DFT results

With r2SCAN, we obtain for ZrGe (Pnma) a ρ_calc of 7.23 g/cm3, an energy relative to competing phases of -27 meV per atom, an E_coh of 5.66 eV per atom and a DOS at E_F of 0.17 per eV per atom.

With r2SCAN, we obtain for Mn4Ni2PdCu9 (P4/mmm) a compression modulus of 147 GPa.

Calculations on TiCO3 (P-1) with r2SCAN+U+rVV10 yield a formation enthalpy of -2.36 eV per atom.

Calculations on the (20-21) facet of Mn3Ir4Ge (P-6m2) with r2SCAN yield an E_surf of 2.03 J m-2.

Calculations on Ba2Ni2CuN2 (C2/c) with PBEsol yield a mean atomic volume of 19.0 Å^3/atom.

With r2SCAN, we obtain for Cu2RuO5 (P2/m) a net spin moment of 0.00 Bohr magnetons per atom.

With PBEsol+DMFT at 600 K with a fixed double counting, we obtain for Co2PdTa4Se12 (C2/m) a magnetic-ion contribution to the states at the poorer edge of the DMFT gap (0 if there is no gap or a wide band sets it) of 0.00 %.

Calculations on Ru7Si8 (P1) with r2SCAN yield a ρ_calc of 7.69 g/cm3, an energy relative to competing phases of 66 meV per atom, an E_coh of 6.00 eV per atom and a DOS at E_F of 0.58 per eV per atom.

With the RPA on the spins' coupling (on r2SCAN+U's orbitals), we obtain for LaMoO3 (Pnma) an E_AFM − E_FM (RPA) of -134 meV per magnetic atom and a single-anion-mediated magnetic coupling from the RPA of -22.4 meV.

Calculations on Ti2VO5 (C2/c) with r2SCAN+U yield a ρ_calc of 4.40 g/cm3 and an energy relative to competing phases of 11 meV per atom.

With r2SCAN+rVV10, we obtain for Ba2Ta4Se3S5 (Pmc21) a calculated E_g of 0.62 eV.

With r2SCAN, we obtain for Cu2Be2GeO5 (Cc) a mean atomic volume of 10.2 Å^3/atom.

Calculations on Ca2SBr2 (Pnma) with r2SCAN+rVV10 yield a net spin moment of 0.00 Bohr magnetons per atom.

With r2SCAN+DMFT at 600 K with a fixed double counting, we obtain for CoNi (P-3m1) (double counting: fixed, bands: r2scan, kelvin: 600) a magnetic-ion contribution to the states at the poorer edge of the DMFT gap (0 if there is no gap or a wide band sets it) of 0.00 %.

Calculations on CuAl2SbO6 (Pnnm) with r2SCAN+rVV10 yield a ρ_calc of 5.50 g/cm3, an energy relative to competing phases of 183 meV per atom and an E_coh of 5.33 eV per atom.

With r2SCAN+U+rVV10, we obtain for Cr3Si4O12 (P-1) a formation enthalpy of -2.73 eV per atom.

Calculations on RhSbSe (P2_13) with r2SCAN+rVV10 yield a net spin moment of 0.00 Bohr magnetons per atom.

With r2SCAN, we obtain for beryllium arsenide (Ia-3) a net spin moment of 0.00 Bohr magnetons per atom.

Calculations on SrTaSO7 (P1) with r2SCAN yield a formation enthalpy of -2.49 eV per atom.

With r2SCAN, we obtain for TiAu2 (Immm) a mean atomic volume of 16.9 Å^3/atom. Measurements on TiAu2 (I4/mmm) find a volume of 16.74 Å³/atom (diffraction).

Calculations on Al6O8(O2) (C2/m) with r2SCAN yield a ρ_calc of 3.59 g/cm3, an energy relative to competing phases of 69 meV per atom and an E_coh of 6.16 eV per atom.

Calculations on TaReB (Cmcm) with r2SCAN yield a net spin moment of 0.00 Bohr magnetons per atom.

Calculations on BaTi2Bi2 (I4/mmm) (u: 6.0, double counting: fixed, bands: pbesol, kelvin: 600) with PBEsol+DMFT at 600 K with U = 6 eV and a fixed double counting yield a magnetic-ion contribution to the states at the poorer edge of the DMFT gap (0 if there is no gap or a wide band sets it) of 0.00 %.

Calculations on nickel(II) tellurite (Pnma) with r2SCAN+U yield a max. atomic moment of 1.70 Bohr magnetons, a magnetisation μ_0M of 0.00 T and an energy gain of the FM state over the most stable alternative spin configuration of -24 meV per magnetic atom. Experimentally, it has an ordered moment of 1.88 μB (for Ni, along b, 2.5 K, neutron powder diffraction).